| Formula | Symmetry | Case | Method | Remark | Result | experiment |
|---|---|---|---|---|---|---|
| rhombohedral CdAlBiTe | R3m | - | r²SCAN | - | directionally averaged hole effective mass (harmonic mean) 0.063 m0 | - |
| Ta2NbWRu2 | Cmmm | - | PET-OMAD-S (machine-learned potential) | - | formation energy per atom -0.27 eV/atom | - |
| triclinic CuAgB2Se4 | P-1 | - | PBEsol | doubtful: the cell and its end members may not have kept one structure | energy relative to the composition-weighted average of CuBSe2 and AgBSe2 in their C2/m forms 1.810 meV per atom | - |
| rhombohedral Sr2AuP | R-3m | - | PBEsol | - | average electron effective mass 0.21 m0 | - |
| monoclinic Li2PtO3 | C2/m | at 15 GPa | r2SCAN+D3(BJ) | - | V/N 8.2 Å3/atom | - |
| cubic LiZrRuP | F-43m | - | SevenNet-0+D3(BJ) (machine-learned potential) | - | formation energy per atom -0.52 eV/atom | - |
| tetragonal Mg2LiInS4 | I-42m | - | r²SCAN | - | static dielectric constant ε0 6.8 | - |
| cubic YAlF6 | Fm-3m | -1.5% biaxial strain in the (001) plane | PBEsol | - | static dielectric constant ε0 5.4 | - |
| rhombohedral Ti6ZrMoC4 | R3m | - | SOGGA | - | formation energy per atom -0.62 eV/atom | - |
| Zr2CuH2 | I4/mmm | - | HSE06 | doubtful: it relaxed to a cell whose proportions differ from the given one's by over 8% | formation energy per atom -0.41 eV/atom | - |
| cubic FeSi2 | Fm-3m | +3.6% biaxial strain in the (001) plane | HSE06 | - | V/N 12.8 Å3/atom | unstrained FeSi2 (P4/mmm): volume = 12.88 Å³/atom (diffraction) |
| tetragonal Y2TiRh3 | P4/mmm | on the lattice of Sc2TiRh3 | HSE06 | - | calculated band gap 0.00 eV | - |